{"compound": "BaSr2Ti3O9", "space_group": "P4/mmm", "system": "+0.5% biaxial strain in the (100) plane", "method": "rigid-ion Morse (force field)", "volume [A^3/atom]": 12.4}
{"compound": "NbIr", "space_group": "Pnma", "method": "PET-OMat-S (machine-learned potential)", "volume [A^3/atom]": 16.4, "lab value": "NbIr (P4/mmm): volume = 15.66 Å³/atom (diffraction)"}
{"compound": "Ba2UCdO6", "space_group": "Fm-3m", "method": "r2SCAN", "volume [A^3/atom]": 16.2}
{"compound": "TaCo3", "space_group": "P63/mmc", "method": "r2SCAN", "volume [A^3/atom]": 11.7, "lab value": "TaCo3 (Pm-3m): volume = 12.36 Å³/atom (diffraction)"}
{"compound": "Ni3Au2AgBi2", "space_group": "Amm2", "method": "PBEsol", "volume [A^3/atom]": 17.1}
{"compound": "NbMo2Pt2Al4", "space_group": "C222", "system": "at 4 GPa", "method": "HSE06", "volume [A^3/atom]": 15.1}
{"compound": "V2Se3SH2", "space_group": "R3m", "method": "r²SCAN+D3(BJ)", "volume [A^3/atom]": 14.4}
{"compound": "C2Cl4N3P", "space_group": "Cmcm", "method": "LDA", "volume [A^3/atom]": 17.7}
{"compound": "HfWN2", "space_group": "P-6", "system": "+0.8% biaxial strain in the (10-10) plane", "method": "LDA", "volume [A^3/atom]": 11.3}
{"compound": "Ag2NiAl4", "space_group": "R-3m", "method": "PET-OMat-S (machine-learned potential)", "volume [A^3/atom]": 16.2}
{"compound": "ZrNbSnS6", "space_group": "P-31c", "method": "rev-vdW-DF2", "volume [A^3/atom]": 22.0}
{"compound": "carbon tetrabromide", "space_group": "I-42m", "system": "at 3 GPa", "method": "rVV10", "volume [A^3/atom]": 24.5, "lab value": "CBr4 (C2/c) at ambient pressure: volume = 31.88 Å³/atom (diffraction)"}
{"compound": "Zr2Ni4ZnAl", "space_group": "P-3m1", "method": "optB88-vdW", "volume [A^3/atom]": 14.6}
{"compound": "Ta7Pt6", "space_group": "R-3m", "system": "-0.5% uniaxial strain along [11-20]", "method": "MACE-MPA-0 (machine-learned potential)", "volume [A^3/atom]": 16.8}
{"compound": "Fe9Al2Pt", "space_group": "P-3m1", "method": "r2SCAN", "volume [A^3/atom]": 12.6}
{"compound": "AgCu2Cl4", "space_group": "P-42m", "system": "at 4 GPa", "method": "PET-MAD-S 1.6 (machine-learned potential)", "volume [A^3/atom]": 20.6}
{"compound": "Mg2Al", "space_group": "Pnma", "method": "SevenNet-l3i5 (machine-learned potential)", "volume [A^3/atom]": 20.8}
{"compound": "Ge2HfSiO8", "space_group": "Pmmm", "method": "r2SCAN", "volume [A^3/atom]": 9.8}
{"compound": "rocksalt gallium(III) phosphide", "space_group": "Fm-3m", "method": "HSEsol+SOC", "volume [A^3/atom]": 16.3, "lab value": "GaP (F-43m): volume = 20.24 Å³/atom (diffraction)"}
{"compound": "CaPt2Au4", "space_group": "I4/mmm", "system": "+1.2% uniaxial strain along [110]", "method": "HSE06", "volume [A^3/atom]": 18.7}
{"compound": "Cd6S5Te", "space_group": "R3", "method": "PBEsol", "volume [A^3/atom]": 26.2}
{"compound": "WAlO4", "space_group": "Cmmm", "method": "r²SCAN-L", "volume [A^3/atom]": 10.0, "lab value": "WAlO4 (C2/m): volume = 9.78 Å³/atom (diffraction)"}
{"compound": "kawazulite (Bi2Te2Se)", "system": "+0.75% uniaxial strain along [1-100]", "method": "HSE06+D3", "volume [A^3/atom]": 32.7}
{"compound": "AgCu4Sn", "space_group": "F-43m", "method": "rMS-RPBEl", "volume [A^3/atom]": 14.2}
{"compound": "manganese disulfide", "space_group": "P-3m1", "method": "vdW-DF-cx", "volume [A^3/atom]": 16.6, "lab value": "MnS2 (Pa-3): volume = 18.76 Å³/atom (diffraction)"}
{"compound": "C6N12O16", "space_group": "P21/c", "system": "at 2 GPa", "method": "rVV10", "volume [A^3/atom]": 10.7, "lab value": "C6N12O16 (P21/c) at ambient pressure: volume = 12.14 Å³/atom (298 K, diffraction)"}
{"compound": "SnIn2Se4", "space_group": "R-3m", "system": "R-3m order with 40% unlike pairs", "method": "rev-vdW-DF2", "volume [A^3/atom]": 26.2}
{"compound": "CmO2", "space_group": "Fm-3m", "method": "r2SCAN", "volume [A^3/atom]": 13.2}
{"compound": "MnPd", "space_group": "P4/mmm", "system": "+2% biaxial strain in the (001) plane", "method": "PBEsol", "remark": "not the ground state", "volume [A^3/atom]": 14.5, "lab value": "unstrained MnPd (P4/mmm): volume = 14.84 Å³/atom (diffraction)"}
{"compound": "LiZrPdAl", "space_group": "F-43m", "method": "PET-OMat-S (machine-learned potential)", "volume [A^3/atom]": 16.1}
{"compound": "SrNbPS2", "space_group": "P4/mmm", "method": "SevenNet-l3i5 (machine-learned potential)", "volume [A^3/atom]": 23.1}
{"compound": "UIrAl", "space_group": "P-62m", "method": "r2SCAN", "remark": "doubtful", "volume [A^3/atom]": 18.9}